Formula, Symmetry, Case, Theory, Result, expt.
Cs2PoO3, P21/c, -, an optimally tuned hybrid (PBE-based), tuned percentage of short-range HF exchange 22.9 %; second central moment of the Wannier function used in the tuning procedure 2.57 Å², -
BaMg2Se3, Immm, -, "at 0 K, the Pockels tensor", largest linear electro-optic coefficient at constant strain 0.00 pm/V; largest clamped electro-optic figure of merit n³r/ε with ε along the field 0.00 pm/V; clamped (n³r)_max 0.0 pm/V, -
Ra2Ca2Hg, Immm, -, r2SCAN+rVV10, formation enthalpy -0.17 eV per atom, -
CsAcGeTe4, P21, -, r2SCAN+rVV10, magnetization M 0.00 μB/atom, -
Ni2SiP, Pmn21, -, GGA-PBEsol, magnetization M 0.00 μB/atom, -
Na2ZnS2, Ibam, -, r2SCAN+rVV10, formation enthalpy -1.17 eV per atom, -
LuPtZn, Pnma, -, "r2SCAN+rVV10, from the optical spectrum", Drude plasma frequency 4.37 eV, -
ZrTi2S6, C2/m, -, r2SCAN+rVV10, formation enthalpy -1.59 eV per atom, -
NaLaSe2, R-3m, element: Na, "r2SCAN, harmonic", "lowest zone-centre optical mode frequency calculated with r2SCAN (negative if imaginary) 106 cm-1; highest optical phonon frequency at the Gamma point calculated with r2SCAN without LO/TO splitting 181 cm-1; min. cell-doubling phonon freq. (r2SCAN, imaginary as negative) 34 cm-1; phonon ω_min (r2SCAN, negative if imaginary, else 0) 0 cm-1; highest frequency in the r²SCAN phonon dispersion 213 cm-1; first moment of the normalized r2SCAN phonon density of states 119 cm-1", -
As3P, R3m, -, r²SCAN, magnetization M 0.00 μB/atom, -
TlTiS2, R-3m, -, r²SCAN, formation enthalpy -1.19 eV per atom, -
MgTiN2, R-3m, -, "r2SCAN, averaged at 300 K", direction-averaged hole mass 0.49 m_e, -
Cs2ThCl6, Fm-3m, -, "r2SCAN+rVV10, under hydrostatic pressure", bulk modulus under hydrostatic pressure 14 GPa, -
LaIrSe, P213, -, "the learned potential PET-MAD, at its own relaxed structure and not DFT's", MLIP-relaxed volume 22.87 Å³/atom; formation energy after relaxation with a machine-learned potential only -1.028 eV per atom; distance to the convex hull for the structure optimised solely with a machine-learnt potential 514 meV atom⁻¹, -
LiScHf2N4, I-4m2, -, r²SCAN, formation enthalpy -1.82 eV per atom, -
Cu3GaS4, I-42m, -, r²SCAN, magnetization M 0.00 μB/atom, -
CsBeH3, Immm, -, r2SCAN+rVV10, dn_avg/dP 35.56 10⁻³ per GPa; maximum stress-optic constant C 18.2 per TPa; largest longitudinal-mode acousto-optic figure of merit 26.69 10⁻¹⁵ s³/kg; largest Brillouin scattering figure of merit n⁷p²/ρv 295.8 10⁻⁹ m² s/kg, -
NiPo, P63/mmc, -, r²SCAN, theoretical density 11.01 g/cm3; E_hull (compound itself excluded from the hull) 102 meV atom⁻¹; cohesive energy 3.37 eV per atom; density of states at the Fermi energy 0.60 per eV per atom, -
SrZnGeO4, I-4, -, "a calculation of effective masses (r2SCAN on HSE06's structure, without spin-orbit coupling)", "direction-averaged hole mass 6.58 m_e; conduction-band density of states effective mass 0.39 m_e; minimum directional electron effective mass 0.39 m_e; electron effective mass in the heaviest direction 0.39 m_e; energy of the next band above the CBM at the same k-point, relative to the CBM 3.10 eV; hole density-of-states effective mass 11.81 m_e", -
MgNi2P2, I4/mmm, -, GGA-PBEsol, room-temperature resistivity 15.7 micro-ohm cm, -
CdBeF4, I41/a, temperature: 300, r²SCAN, "4-phonon to total scattering rate ratio for heat-carrying modes (phonon BTE, r2SCAN, 300 K) 9 %; κ-weighted median phonon MFP (r2SCAN, BTE, 300 K) 15.4 nm", -
PrB2C2, P4/mbm, -, "PBEsol, at 300 K with vibrations", PBEsol volume at 300 K including vibrational effects 11.18 Å³/atom, volume = 11.07 Å³/atom (diffraction)
HgAlF4, P-1, -, r²SCAN, theoretical density 5.63 g/cm3; E_hull (compound itself excluded from the hull) 33 meV atom⁻¹; cohesive energy 4.26 eV per atom, -
Be2PdS3, P42/mmc, -, HSE, calculated band-gap energy 2.52 eV, -
SrZrN2, R-3m, -, r2SCAN+rVV10, formation enthalpy -1.64 eV per atom, -
PdP4S3, I-43m, -, r²SCAN, electronic contribution to the dielectric constant 5.11, -
NaTlSe, F-43m, -, r²SCAN, magnetization M 0.00 μB/atom, -
corundum-type In2O3, R-3c, -, Boltzmann equation in r2SCAN, avg. lattice thermal conductivity (LTC) at 300 K with the r2SCAN meta-GGA 15.95 W/mK, "In2O3 (Ia-3): thermal conductivity = 15 W/(m K) (single crystal, 300 K)"
RbAu3S2, P-3m1, -, DD-r2SCANH with spin-orbit coupling, DD-r2SCANH minimum direct gap minus fundamental gap 0.22 eV, -
NaSnF3, P63mc, -, GGA-PBEsol, theoretical density 3.62 g/cm3, -
WSb2O7, Pc, -, HSE, calculated minimum vertical gap between the valence and conduction bands 2.63 eV, -
c-BAs, -, -, DD-r2SCANH with spin-orbit coupling, DD-r2SCANH minimum direct gap minus fundamental gap 2.01 eV, -